Computed values

compound & space group & case & functional & remark & V/N [A^3/atom] & experiment \\
\hline
B19 TiAu martensite & - & +1% (001) biaxial strain & EAM (force field) & - & 18.1 & unstrained TiAu (Pm-3m): volume 17.23 Å³/atom (diffraction) \\
Mo1 O3 & P63, hexagonal & - & PET-MAD-S 1.6 (machine-learned potential) & - & 12.2 & Mo1 O3 (Pnma): volume 12.69 Å³/atom (diffraction) \\
Mg3Zn2O5 & C2/m & -1.5% biaxial strain in the (010) plane & DFT (r2SCAN) & - & 9.3 & - \\
Ag2 B2 S2 Se1 Te1 & C2, monoclinic & - & DFT (r2SCAN) & - & 18.5 & - \\
Cu1 Ge3 La1 & I4mm, tetragonal & - & PET-OMat-S (machine-learned potential) & - & 20.0 & - \\
Ge1 Ru2 Si1 & Fm-3m, cubic & - & MACE-MPA-0 (machine-learned potential) & - & 13.3 & - \\
Mg2Hf2AsP3 & Pm & at 6 GPa & MACE-MPA-0 (machine-learned potential) & - & 18.0 & - \\
Co4 Pd1 Pt1 & F-43m, cubic & - & r2SCAN+rVV10 & - & 12.3 & - \\
Cd1 Mg1 Se2 & P4/mmm, tetragonal & - & HSEsol & - & 21.3 & - \\
Mo1 Ta1 W2 & Pm, monoclinic & - & hybrid DFT (HSE06) & - & 16.1 & - \\
Cd2 In1 K1 Se4 & I-42m, tetragonal & - & hybrid DFT (HSE06) & doubtful: it relaxed to a cell whose proportions differ from the given one's by over 8% & 31.7 & - \\
Au2 Ni1 Pt1 & P2/m, monoclinic & - & hybrid DFT (HSE06) & - & 15.8 & - \\
Na4GaBr5 & I4/m & - & DFT (r2SCAN) & - & 27.4 & - \\
Cl3 I1 Pt1 & C2/m, monoclinic & +2.4% (001) biaxial strain & rVV10 & - & 25.7 & - \\
Na4OBr2 & I4/mmm & - & PET-MAD-S 1.6 (machine-learned potential) & - & 21.3 & volume 21.77 Å³/atom (diffraction) \\
stannite-type CuZn2InS4 & - & - & DFT (r2SCAN) & - & 20.4 & - \\
Br1 Li1 S1 Zn1 & P3m1, trigonal & - & DFT (PBEsol) & - & 21.4 & - \\
Ge1 O4 Si1 & Cmmm, orthorhombic & - & rigid-ion Morse (force field) & - & 8.9 & - \\
In2 S1 Te2 & I41md, tetragonal & - & DFT (PBEsol) & - & 39.9 & - \\
lonsdaleite Ge & - & -1.2% (11-20) biaxial strain & DFT (r2SCAN) & - & 22.4 & unstrained Ge (Fd-3m): volume 22.64 Å³/atom (298 K, diffraction) \\
Cd1 Sb4 Zn1 & Pc, monoclinic & - & hybrid DFT (HSE06) & - & 33.7 & - \\
Ag2 S2 Se1 Sn1 & Cmc21, orthorhombic & - & DFT (r2SCAN) & - & 25.6 & - \\
Nb1 Si3 Ti2 & P-6m2, hexagonal & - & DFT (PBEsol) & - & 15.0 & - \\
rutile-type SiO2 & - & - & rSCAN & - & 7.8 & volume 7.75 Å³/atom (diffraction) \\